Simulation summary

TiSi2, (100) film, about 7 Å thick, with Ta for the outermost Ti; GGA-PBEsol; WF 4.21 eV
tetragonal MgCuO2 (No. 141), (001) face, 6.8 Å film; LDA; WF 4.81 eV
RuCoGeSi, (100) film, about 14 Å thick (on the ordered crystal's own axes), with Sn for the outermost Ge; GGA-PBEsol; WF 4.25 eV
orthorhombic Hf2TiC3 (No. 65), (010) face, 6.8 Å film; GGA-PBE; WF 4.24 eV
rock-salt SnAs (Fm-3m), (001) surface, 14.3 Å film; RPBE+D3; WF 4.03 eV
simple cubic Ge (Pm-3m), (001) surface, 16.3 Å film; r²SCAN; WF 4.31 eV; vs measured: Ge (Fd-3m): work function = 4.77 eV ((001) face)
hexagonal HfWN2 (No. 187), (11-20) face, 8.8 Å film; GGA-PBE; WF 4.21 eV
cubic PdSe2 (No. 205), (100) face, 15.8 Å film; GGA-PBEsol; WF 4.89 eV; vs measured: PdSe2 (puckered pentagonal layered, Pbca): work function = 4.88 eV (film, 20 layers, Kelvin probe force microscopy)